crystal	space group	case	theory	remark	result	expt.
cuprite (Cu2O)	-	under uniaxial strain of -3% in the [110] direction	DFT-PBEsol	-	lowest optical phonon frequency at Γ (imaginary shown as negative) 63.82 cm^-1	-
Li2ScBO4	I-4	-	DFT-PBEsol	without LO-TO splitting	top zone-centre optical mode 828 cm^-1	-
K2TlInCl8	I-4	at 3 GPa	DFT-r2SCAN	-	computed Eg 3.08 eV	-
ordered W1.5Mo3.5Ta	Immm	-	AM05	-	computed Eg 0.00 eV	-
ordered Ta1.5Nb0.5Ru3	Amm2	-	PET-OMat-S (machine-learned potential)	-	formation energy from the elements -0.20 eV atom⁻¹	-
Ir6Zn3ZrAl2	Immm	(100) in-plane biaxial strain of -0.75%	DFT-r2SCAN	-	distance from zirconium to the furthest atom in its first coordination sphere 3.033 angstrom; (100) out-of-plane strain 0.605 %	-
Ba2Ag2S2Se	C2/m	(001) in-plane biaxial strain of -1.5%	DFT-HSE06	-	distance from barium to the furthest atom in its first coordination sphere 3.740 angstrom; (001) out-of-plane strain 0.920 %	-
M'-LuTaO4	P2/c	-	DFT (LDA)	-	cell volume per atom 11.3 Å3/atom	volume 11.92 Å³/atom (diffraction)
Ti2VSn	Ama2	-	OFR2	-	DOS within ~0.2 eV of EF 1.583 states/eV per atom	-
Ru2Si3	P63/mmc	-	DFT-r2SCAN	-	lowest optical phonon frequency at Γ (imaginary shown as negative) 91.05 cm^-1	-
HfZrMoZn	P4mm	-	SevenNet-0 (machine-learned potential)	-	bulk modulus K 118 GPa	-
Ta2MoVS8	Pmm2	-	HSE06+D3(BJ)	-	DOS within ~0.4 eV of EF 0.177 states/eV per atom; spin polarization P close to the Fermi level 6.14 %; maximum site-projected spin moment 1.416 μ_B	-
Nb2Ni	I4/mcm	-	MACE-MPA-0 (machine-learned potential)	-	C44 56.98 GPa; highest Γ-point phonon frequency of the simulation cell 251.8 cm^-1; Voigt-Reuss-Hill Poisson ratio ν_VRH 0.386; polycrystalline longitudinal sound velocity 5.534 km s⁻¹; isotropic aggregate VS 2.384 km s⁻¹; elastic-constant Debye temperature TD 318.2 K	-
YSc2In3Te4S2	C2	-	MACE-MPA-0 (machine-learned potential)	doubtful: the cell and its end members may not have kept one structure	enthalpy of mixing ΔH_mix from the C2/m end members YSc2In3Te6 and YSc2In3S6 1.364 meV per atom	-
InGa4N2As3	R3m	-	DFT-PBEsol	-	bulk modulus K 86 GPa	-
Na2TiCrS4	P2/m	at the lattice parameters of Na2TiCrSe4	DFT-PBEsol	doubtful	DOS within ~0.2 eV of EF 0.400 states/eV per atom	-
Be3ZnSe4	P-43m	-	DFT-HSE06	doubtful: it includes the strain energy of another functional's geometry	enthalpy of mixing ΔH_mix from the F-43m end members ZnSe and BeSe 30.26 meV per atom	-
Pt2BrCl5I2	Cm	-	PET-OMAD-S+D3(BJ) (machine-learned potential)	-	G_VRH 17.14 GPa; Young's modulus E in the Hill approximation 44.44 GPa; highest Γ-point phonon frequency of the simulation cell 332.4 cm^-1; enthalpy of mixing ΔH_mix from the C2/m end members PtCl3I and PtBr3I -5.879 meV per atom; Voigt-Reuss-Hill Poisson ratio ν_VRH 0.296	-
GaGeBi	R-3m	-	DFT (LDA)	-	lowest optical phonon frequency at Γ (imaginary shown as negative) 30.19 cm^-1	-
CrRh4CuGa2	P4/mmm	at 2.5 GPa	DFT-HSE06	-	cell volume per atom 13.1 Å3/atom	-
Nb6CN2	P-31m	-	DFT-r2SCAN	-	cell volume per atom 13.7 Å3/atom	-
Cu2ThBr6	P-31m	-	r2SCAN+D3(BJ)	-	cell volume per atom 27.6 Å3/atom	-
BaCaPtGa	R3m	-	PET-OMAD-S (machine-learned potential)	-	bulk modulus K 30 GPa	-
alpha-AgGaO2	-	(0001) in-plane biaxial strain of -2%	PET-OMAD-S (machine-learned potential)	-	total energy per atom referenced to zero strain 9.182 meV per atom; ⟨σ∥⟩ (tension positive) -6.418 GPa	-
SrAg6F8	R-3	-	DFT-PBEsol	doubtful	static k value 11.9	-
ordered In0.75Ga0.25S	Cmcm	-	HISS	-	computed Eg 1.47 eV	-
Sr2BeAs2	Cmc21	-	DFT-r2SCAN	-	DOS within ~0.4 eV of EF 0.057 states/eV per atom	-
MoP4	C2/m	-	vdW-DF3-opt1	-	DOS within ~0.2 eV of EF 0.344 states/eV per atom	-
SrZnWO5	C2/c	-	HISS	-	elastic-constant Debye temperature TD 364.5 K	-
TaTiNi2Ge4	P4mm	at 10 GPa	DFT-HSE06	-	computed Eg 0.00 eV	-
Sc2SbBi	P63/mmc	-	BEEF-vdW	without LO-TO splitting	top zone-centre optical mode 234 cm^-1	-
HfZrCu	I4mm	-	DFT-PBEsol	-	C13 100.9 GPa; C33 167.1 GPa; C44 73.27 GPa; direction-averaged Drude plasma frequency 3.853 eV; ħω_p,ab 4.008 eV; Drude plasma energy ħω_p along the c axis 3.522 eV	-